First-principles data

Al1 Cu1 P4 Si2 (#82), non-spin-polarized | DFT-r2SCAN | ΔH_f -0.41 eV/atom
B1 Ba2 In1 Se5 (#10) | DFT-PBE | computed direct band gap 1.40 eV
silver antimonide (Ag3Sb) (#51) | DFT-r2SCAN | ΔH_f 0.08 eV/atom; vs observed: Ag3Sb (Pmm2): formation enthalpy 1.13 kJ/mol (powder, EMF of galvanic cells against temperature)
rubidium copper arsenide (RbCu2As4) (#70) | r2SCAN+rVV10 | density 5.57 g cm⁻³ | energy relative to the most stable decomposition products 20 meV/atom | atomization energy per atom 3.26 eV/atom | D(E_F) 0.20 per eV per atom
Rb3I (Pm-3m) | DFT-HSE06 | computed E_gap 0.00 eV
CaS·2H2O (#99) | DFT-HSE06 | computed E_gap 4.82 eV
BaLa2PdO5 (P4/mbm) | DFT-r2SCAN | total magnetic moment per atom 0.00 μB per atom
scandium nickel silicide (Sc5NiSi4) (#15) | DFT-PBE | total magnetic moment per atom 0.00 μB per atom
Ag1 Cl6 Cs1 Si1 (#4) | r2SCAN+rVV10 | density 3.18 g cm⁻³ | energy relative to the most stable decomposition products 16 meV/atom | atomization energy per atom 3.34 eV/atom
titanium chromium silicide (Ti2CrSi6) (#21) | DFT-r2SCAN (remark: the magnetic order is undecided) | maximum local moment m_max 0.18 Bohr magnetons | spontaneous magnetization 0.00 T | magnitude of the spin polarization at the Fermi level 0.0 % | FM stabilisation energy against the most favourable competing order -1 meV per magnetic atom
Ag17Te2 (P-1), no spin | r2SCAN+rVV10 | ΔH_f 0.00 eV/atom
Cs4CoS4 (P-421c) | DFT-r2SCAN | computed E_gap 0.84 eV
Ba2Mg14Zn3 (R-3m) | DFT-r2SCAN | density 2.92 g cm⁻³ | atomization energy per atom 1.81 eV/atom | D(E_F) 0.48 per eV per atom
nickel iron bromide (NiFeBr4) (#4) | r2SCAN+U+rVV10 | atomic volume 24.6 Å^3/atom
Br1 Te3 Zr2 (#11) | r2SCAN+rVV10 | density 5.86 g cm⁻³ | energy relative to the most stable decomposition products 30 meV/atom | atomization energy per atom 4.65 eV/atom | D(E_F) 0.45 per eV per atom
cobalt zinc hydride (Co3ZnH) (#221) | DFT-r2SCAN | total magnetic moment per atom 0.83 μB per atom
thallium bismuth oxide (TlBiO3) (#148) | DFT-r2SCAN | atomic volume 19.3 Å^3/atom
cesium actinium fluoride (Cs3AcF6) (#146) | DFT-r2SCAN | ΔH_f -3.50 eV/atom
Sm3Bi2 intermetallic (#139) | DFT-r2SCAN | ΔH_f -0.96 eV/atom
B1 Eu1 In1 S4 (#9) | r2SCAN+rVV10 | total magnetic moment per atom 1.00 μB per atom
Br2 Eu2 H4 Zn1 (#15) | DFT-r2SCAN | total magnetic moment per atom 1.56 μB per atom
La3RuIn intermetallic (#221) | DFT-r2SCAN | ΔH_f -0.42 eV/atom
Al(OH)3 (P1) | r2SCAN+rVV10 | atomic volume 7.1 Å^3/atom; vs observed: Al(OH)3 (P21/c): volume 7.54 Å³/atom (diffraction)
Eu1 H2 O2 (#164) | r2SCAN+rVV10 | atomic volume 12.2 Å^3/atom